- BiClMn2 (P3m1, #156): DFT (PBE) volume 23.8 Å³/atom
- PbTe2Zn (P-6m2, #187): rev-vdW-DF2 formation energy -0.16 eV/atom
- SC16 aluminum arsenide: DFT (PBE) density 3.909 g/cm³, mean distance to the nearest neighbour 2.440 Å, lattice constant a 7.023 Å, mean distance from the Al site to its 4 nearest neighbours 2.510 Å; vs lab value: AlAs (zincblende, F-43m): density = 3.76 g/cm³ (calculated from lattice parameter)
- C15 Ir2Y (Fd-3m, #227): PET-MAD-S 1.6 (machine-learned potential) volume 17.9 Å³/atom; vs lab value: volume = 17.58 Å³/atom (diffraction)
- K2TaNbO6 (P4mm), -2% biaxial strain in the (001) plane: GW (G0W0 from PBE) calculated band gap 3.07 eV; vs lab value: unstrained KTa0.5Nb0.5O3 (alloy): band gap = 3.6 eV
- ordered In0.5Ga0.5Se0.75Te0.25 (P3m1, #156), +2.25% shear, axes [1-100] and [0001]: r2SCAN+D3(BJ) energy relative to the unstrained cell 0.405 meV/atom, shear stress 0.195 GPa
- AlB2-type scandium diboride (P6/mmm, #191), -1.5% [1-100] uniaxial strain, lateral dimensions fixed: MACE-MPA-0 (machine-learned potential) lowest optical phonon at the zone centre (negative if imaginary) 376.0 cm⁻¹
- ordered Zr0.5Ti0.5H (Pmmm, #47), uniaxial [010] strain of +3%: DFT (PBE) density of states within about 0.2 eV of the Fermi level 0.602 states/eV per atom, mean Fermi velocity 2.799 10⁵ m/s
- gamma-In2S3 (P-3m1), -2% biaxial strain in the (0001) plane: PBE+D3(BJ) lowest optical phonon at the zone centre (negative if imaginary) -75.58 cm⁻¹
- bismuth sulfide, ultrathin sheet: HSE06@PBE calculated smallest direct gap 2.298 eV
- In3AlO6 (R-3), R3 order with 12% unlike pairs: RPBE (remark: doubtful: it includes the strain energy of another functional's geometry) formation energy -1.66 eV/atom
- CaSrSn2Se6 (P4/mmm): SevenNet-l3i5 (machine-learned potential) volume 29.0 Å³/atom
- wurtzite zinc selenide: PBE+D4 formation energy -0.67 eV/atom; vs lab value: ZnSe (α, F-43m): formation enthalpy = -157.8 kJ/mol (298.15 K, second-law evaluation, uncertainty 13, torsion-effusion vapour pressure)
- double perovskite cesium silver indium bromide (Fm-3m, #225): PBE+D3 (remark: doubtful: the k-mesh, or the interpolation on it, may be too coarse) shear modulus (Hill average) 10.51 GPa, Young's modulus (Hill average) 27.84 GPa, elastic constant C11 38.06 GPa, elastic constant C12 20.54 GPa
- HfSSe (P3m1), -0.75% uniaxial strain along [1-100]: rev-vdW-DF2 (remark: without LO-TO splitting) highest zone-center phonon frequency 303 cm-1
- C2PTa (P3m1, #156): PET-MAD-S 1.6 (machine-learned potential) (remark: doubtful: it relaxed to a cell whose proportions differ from the given one's by over 8%) volume 15.5 Å³/atom
- BaSrTi2O6 (P4mm), +3% biaxial strain in the (001) plane: AM05 (remark: doubtful) hole mass (harmonic mean over directions) 1.166 m_e
- ordered IrPdGe0.5Si0.5 (P3m1, #156), biaxially strained by +0.5% in the (10-10) plane: MACE-MPA-0 (machine-learned potential) energy relative to the unstrained cell 0.366 meV/atom, mean in-plane stress, positive in tension 0.779 GPa
- Ga2InO6Sc (P3m1, #156), biaxially strained by +1% in the (0001) plane: DFT (PBEsol) energy relative to the unstrained cell 2.576 meV/atom, mean in-plane stress, positive in tension 3.571 GPa
- tungsten mononitride (P63mc, #186), initial space group P63mc: PBEsol+SOC density of states within about 0.4 eV of the Fermi level 0.385 states/eV per atom
- scheelite sodium perrhenate: r2SCAN meta-GGA volume 13.8 Å³/atom
- Li2O8Pd3S (R-3m, #166): r2SCAN+rVV10 calculated band gap 0.00 eV
- HfO8SiSn2 (Cmm2, #35), uniaxial [010] strain of -0.75%: DFT (PBEsol) longest distance from Si to its first shell of neighbours 1.828 Å, mean transverse strain 0.073 %
- ordered Cd0.5Hg0.5Cl0.75I1.25 (Pmm2, #25): PBE+D3(BJ) hole mass (harmonic mean over directions) 0.790 m_e